First-principles data

LiF2H in P63/mmc by PET-MAD-S 1.6 (machine-learned potential) => formation energy from the elements -2.46 eV atom⁻¹; vs experimental value: LiF2H (R-3m): formation enthalpy = -225.22 kcal/mol (298 K)
BSi2Ta6 in #189 by HSE (remark: doubtful: it includes the strain energy of another functional's geometry) => formation energy from the elements -0.54 eV atom⁻¹
Al4SSb4Zn in #160 by PET-OMat-S (machine-learned potential) => Hill shear modulus 25.62 GPa, modulus of elasticity (Hill average) 65.36 GPa, C11 84.56 GPa, C12 32.69 GPa, C13 25.95 GPa, C33 99.22 GPa
MgSc2Cd in Fm-3m by HSE03 => theoretical band gap 0.00 eV
H2HfTe in #160 by TPSS => volume per atom 13.7 Å³ per atom
TaMo2 in P4/mmm by BEEF-vdW => DOS within ~0.4 eV of E_F 0.575 states/eV per atom
Cs2O2Zn in #139 by PBEsol+D3(BJ) => formation energy from the elements -1.48 eV atom⁻¹
Ca4HIN2 in #166 by optB88-vdW => lowest zone-centre optic mode frequency (negative when imaginary) 63.93 cm⁻¹
MgZn3STe2Se in Pmm2 by GLLB-SC => harmonic mean of the directional hole effective masses 0.366 m₀
Cd6Hg2Se5Te3 in P3m1 by r²SCAN => volume per atom 31.3 Å³ per atom
AgLaSi in #119 by MACE-MPA-0 (machine-learned potential) => volume per atom 23.9 Å³ per atom
AgCuFe2O4 in #187 by GGA-PBEsol (remark: doubtful) => C33 332.7 GPa
InAsS3 in Cmc21 by MACE-MPA-0+D3(BJ) (machine-learned potential) (remark: without LO-TO splitting) => highest phonon wavenumber at q = 0 (without LO–TO splitting) 331 cm⁻¹
Mn2S6Ta in #12 by GGA-PBEsol (remark: doubtful: it includes the strain energy of another functional's geometry) => formation energy from the elements -0.86 eV atom⁻¹
HfInPd6 in #123 by rMS-RPBEl => formation energy from the elements -0.72 eV atom⁻¹
CuGaSTe in #24 by r²SCAN (remark: without LO-TO splitting) => highest phonon wavenumber at q = 0 (without LO–TO splitting) 302 cm⁻¹
β-silicon nitride in #176, [11-20] axis strained by -2.25%, remaining dimensions unchanged by r²SCAN+D3(BJ) => mean electronic dielectric constant ε_∞ 3.984, isotropically averaged refractive index n(λ → ∞) 1.996; vs experimental value: unstrained Si3N4 (P63/m): electronic permittivity = 4; unstrained Si3N4 (β, P63/m): refractive index = 2.02 (single crystal, at 589 nm, in the basal plane, immersion)
Ga2Ni4TiY in #187 by r²SCAN => formation energy from the elements -0.52 eV atom⁻¹
Zr2InN in R-3m by SevenNet-0 (machine-learned potential) => volume per atom 17.8 Å³ per atom
Sr3S2Te in P-3m1 by PET-OMAD-S (machine-learned potential) => C44 37.01 GPa, isotropic Poisson ratio (VRH) 0.238, speed of sound (longitudinal, polycrystalline) 4.403 km/s, polycrystalline transverse sound velocity 2.580 km/s, Θ_D (elastic) 275.9 K
orthorhombic copper germanium selenide, (010) in-plane biaxial strain of +1%, no out-of-plane cell relaxation by GGA-PBEsol (remark: without LO-TO splitting) => highest phonon wavenumber at q = 0 (without LO–TO splitting) 257 cm⁻¹
KNbSe4Tl2 in #121 by PET-MAD-S 1.6 (machine-learned potential) => formation energy from the elements -0.94 eV atom⁻¹
B3InN4 in #215, external pressure of 6 GPa by r²SCAN => unit cell dimension a 3.984 angstrom, theoretical density 5.337 g/cm3, nearest-neighbor distance averaged over all atoms 1.699 angstrom, minimum first-shell coordination distance d_min of N 1.662 angstrom, maximum distance from N to its first-shell neighbors 1.662 angstrom, relative change in volume ΔV/V_0 -2.040 %
Cd4STe5Zn2 in #156 by Stillinger-Weber (force field) => C44 19.59 GPa, isotropic Poisson ratio (VRH) 0.309, speed of sound (longitudinal, polycrystalline) 3.687 km/s, polycrystalline transverse sound velocity 1.938 km/s, Θ_D (elastic) 207.2 K
Pd2Rb4SSe3 in #8 by GGA-PBEsol => polycrystalline transverse sound velocity 1.734 km/s, Θ_D (elastic) 190.0 K
diantimony trioxide in #14 by DD-RSH-CAM => theoretical band gap 3.82 eV; vs experimental value: Sb2O3 (phase not stated): band gap = 4.2 eV
ordered Zn0.5Cd0.5O in #123, +3.6% [001] uniaxial strain by HSE => lowest zone-centre optic mode frequency (negative when imaginary) -181.6 cm⁻¹
Al2Fe7 in #164 by MACE-MPA-0 (machine-learned potential) => formation energy from the elements -0.19 eV atom⁻¹
AgAl2CuTa2 in #12 by r²SCAN => volume per atom 15.3 Å³ per atom
Mo2Si3Ti in #38, +0.75% [010] uniaxial strain by r²SCAN => DOS within ~0.2 eV of E_F 0.140 states/eV per atom, E_strain 0.798 meV atom⁻¹, stress along the uniaxial loading direction (positive for tension) 2.328 GPa
ordered Mg0.5Zn0.5O in #115, +1% [001] uniaxial strain by r²SCAN => avg. transverse strain ε_T -0.410 %
AuLaSn in #186 by HSE (remark: doubtful: the average over energy may be far from the value at the Fermi level itself, and can even change the other way) => DOS within ~0.2 eV of E_F 0.202 states/eV per atom